Computed values

1. CrMoF7 in P21: r²SCAN+U highest magnetic moment on any atom 2.38 μB, magnetic polarization J 0.00 T, min(E_non-FM) − EFM -10 meV per magnetic atom
2. BaAl(BO3)F2 in P63/m: r2SCAN formation enthalpy -3.45 eV/atom
3. P2 S1 Zn4 in No. 96: r²SCAN+rVV10 G 39 GPa, Young's modulus E 100 GPa
4. Al1 B2 Fe2 in No. 65: PBEsol (remark: the magnetic order is undecided) highest magnetic moment on any atom 1.16 μB, magnetic polarization J 0.62 T, spin polarization ratio at the Fermi energy (absolute value) 16 %, min(E_non-FM) − EFM 0.0 meV per magnetic atom; vs experiment: ordered moment = 1.3 μB (for Fe, at 8 K, by neutron diffraction, on a powder), net moment = 0.48 μB/atom (at 2 K, by magnetometry, on a single crystal)
5. Al1 In1 Li2 Te4 in No. 7: r²SCAN+rVV10 bulk modulus 29 GPa
6. Be5 Ca1 P4 in No. 14: r2SCAN theoretical density 2.37 g/cm3, E_hull (compound itself excluded from the hull) 14 meV atom⁻¹, crystal binding energy relative to isolated atoms 4.04 eV/atom
7. H1 Hf1 O1 in No. 129: HSE06 calculated band-gap energy 0.00 eV
8. Nb2 Ni3 P4 in No. 64: r²SCAN+rVV10 theoretical density 7.04 g/cm3, E_hull (compound itself excluded from the hull) 265 meV atom⁻¹, crystal binding energy relative to isolated atoms 5.26 eV/atom, total density of states (TDOS) at EF 0.59 per eV per atom
9. O6 Sn1 Ti2 in No. 136: r²SCAN+rVV10 calculated smallest valence-to-conduction band separation at the same k-point 2.07 eV
10. Co5 Fe11 in No. 221: r2SCAN net spin moment 2.40 μ_B/atom
11. YCu2Si in P63/mmc: r2SCAN formation enthalpy -0.47 eV/atom
12. BC6N in R3m: r2SCAN average volume per atom 5.7 Å³ per atom
13. ordered ScGa0.5Al0.5 in No. 225: r2SCAN G 40 GPa, Young's modulus E 104 GPa
14. PtZrO4 in P21/c: r2SCAN theoretical density 8.10 g/cm3, crystal binding energy relative to isolated atoms 5.76 eV/atom
15. Al2 O6 W1 in No. 162: HSE06 net spin moment 0.00 μ_B/atom
16. Co1 In2 Ir3 Ni1 in No. 2: r2SCAN average volume per atom 15.8 Å³ per atom
17. ordered Sn0.5Ge0.25Si0.25 in No. 122: r2SCAN average volume per atom 27.9 Å³ per atom
18. In1 Mg1 N3 Zr1 in No. 99: r2SCAN theoretical density 5.12 g/cm3, E_hull (compound itself excluded from the hull) 296 meV atom⁻¹, crystal binding energy relative to isolated atoms 4.84 eV/atom, total density of states (TDOS) at EF 0.07 per eV per atom
19. Sn6 Ti1 Zn1 in No. 57: r2SCAN average volume per atom 24.8 Å³ per atom
20. SrGe4 in P-3m1: r²SCAN+rVV10 average volume per atom 24.1 Å³ per atom
21. O2 V1 in No. 60: r²SCAN+U (remark: not an altermagnet) degree of spin polarisation of a current flowing in the best direction 0.00 %, largest altermagnetic band splitting 0.00 eV, mean altermagnetic spin-splitting energy ⟨ΔE⟩ 0.000 eV
22. C11b FeAl2: PBEsol+DMFT at 600 K with a fixed double counting, paramagnetic energy gap from paramagnetic DMFT 0.0 eV, largest instantaneous local magnetic moment along one axis from DMFT 1.61 μB, maximum single-axis long-lived local moment of the paramagnetic phase from DMFT 0.11 μB
23. N2 Ti1 Zn1 in No. 122: r2SCAN average volume per atom 11.9 Å³ per atom
24. Cr1 Ru1 Te3 in No. 6: r²SCAN+rVV10 (remark: the magnetic order is undecided) highest magnetic moment on any atom 3.66 μB, magnetic polarization J 0.35 T, spin polarization ratio at the Fermi energy (absolute value) 60 %, min(E_non-FM) − EFM 1 meV per magnetic atom
25. Bi1 In1 Nb1 Te5 in No. 1: r²SCAN+rVV10 average volume per atom 33.2 Å³ per atom
26. NiPd5Se in P4/mmm, double counting: fixed, bands: r2scan, kelvin: 600: r²SCAN+DMFT at 600 K with a fixed double counting, paramagnetic energy gap from paramagnetic DMFT 0.0 eV, maximum single-axis long-lived local moment of the paramagnetic phase from DMFT 0.81 μB, largest instantaneous local magnetic moment along one axis from DMFT 1.05 μB
27. O2 Pd1 Ti1 in No. 164: r²SCAN+U average volume per atom 13.3 Å³ per atom
28. Al9 Mn1 Si2 in No. 164: r2SCAN G 47 GPa, Young's modulus E 122 GPa
29. alpha-PbO2-type CaCl2: r2SCAN theoretical density 2.21 g/cm3, E_hull (compound itself excluded from the hull) -253 meV atom⁻¹, crystal binding energy relative to isolated atoms 4.30 eV/atom; vs experiment: CaCl2 (Pnnm): cohesive energy = 4.2058 eV per atom (298 K, standard enthalpy of atomisation); CaCl2 (hydrophilite, Pnnm): density = 2.15 g/cm³
30. Ni1 O6 Os2 in No. 136: r2SCAN formation enthalpy -1.17 eV/atom
31. Ba2 O3 in No. 12: r2SCAN theoretical density 5.69 g/cm3, E_hull (compound itself excluded from the hull) 7 meV atom⁻¹, crystal binding energy relative to isolated atoms 4.87 eV/atom
32. MnCo3 in P4/mmm: r2SCAN bulk modulus 183 GPa